Calculated properties

Crystal; Space group; System; experiment; Method; Result
wurtzite ZnTe; P6₃mc; -; ZnTe (F-43m): Poisson's ratio 0.3 (isotropic average of measured elastic constants), longitudinal speed of sound 3.8 km/s (298 K), Debye temperature 225 K (from low-temperature elastic constants, on a single crystal); DFT-PBE; "c33 87.52 GPa; c44 18.48 GPa; Poisson's ratio ν_H in the Hill approximation 0.280; aggregate compressional wave velocity V_P 3.647 km s⁻¹; transverse wave speed c_T in a polycrystalline solid 2.014 km s⁻¹; Debye temperature from elastic constants 216.1 K"
rhombohedral Mo₂CoNiSi₂; R3̄m; -; -; AM05; "average DOS within approximately ±0.2 eV of the Fermi level 1.092 states/eV per atom; spin polarization near the Fermi level 16.06 %; highest spin moment of any atom 0.674 Bohr magnetons"
tetragonal TaO₂; I4₁/amd; -; -; DFT (LDA); formation energy per atom -2.99 eV per atom
ReSnS2Te2; Imm2; -; -; SevenNet-l3i5 (machine-learned potential); volume per atom 28.5 Å³/atom
orthorhombic HfV₃Si₈; Amm2; +0.75% uniaxial strain along [001]; -; PET-OMat-S (machine-learned potential); "strain energy 0.392 meV/atom; stress along the uniaxial loading direction (positive for tension) 1.182 GPa"
rhombohedral Ti₄NbN₅; R3̄m; -; -; SevenNet-0 (machine-learned potential); formation energy per atom -1.63 eV per atom
TiV; Pm-3m; -; -; PET-MAD-S 1.6 (machine-learned potential); formation energy per atom 0.14 eV per atom
TiN; F-43m; -; TiN (fcc metal lattice, Fm-3m): formation enthalpy -337.9 kJ/mol (298 K); SCAN; formation energy per atom -1.64 eV per atom
trigonal PbHgTe₂; P3m1; -; -; PET-OMat-S+D3(BJ) (machine-learned potential); formation energy per atom -0.05 eV per atom
CsLiSO; P3m1; -; -; hybrid DFT (HSE06); calculated min. direct gap 2.019 eV
orthorhombic YSc₂Ga₂N₅; Imm2; +1.6% uniaxial strain along [001]; -; DFT (LDA); volume per atom 11.1 Å³/atom
Ta3NbIr8; P3m1; -; -; DFT-PBEsol; calculated VBM–CBM gap 0.00 eV
cubic CaF₂; -; -; smallest direct gap 12.1 eV (far-UV reflectance); GW (G0W0@PBE); calculated min. direct gap 10.90 eV
tetragonal VWO₅; I4mm; on the lattice of ZrWO5; -; DFT (r2SCAN); magnetic moment 0.14 Bohr magnetons per atom
tetragonal CePdGa₆; P4/mmm; -1% biaxial strain in the (100) plane; unstrained CePdGa6 (layered tetragonal, P4/mmm): a = 4.345, c = 7.917 Å (single crystal X-ray diffraction); DFT (r2SCAN); "lattice constant c 7.729 Å; D_calc 7.553 g/cm3; mean nearest-neighbor separation 2.590 Å; shortest bond length from Pd to its first coordination sphere 2.544 Å; largest Pd–ligand distance in the first coordination shell 2.567 Å; (100) out-of-plane strain 1.149 %"
Li5TaO5; C2/m; -; -; hybrid DFT (HSE06); calculated VBM–CBM gap 5.23 eV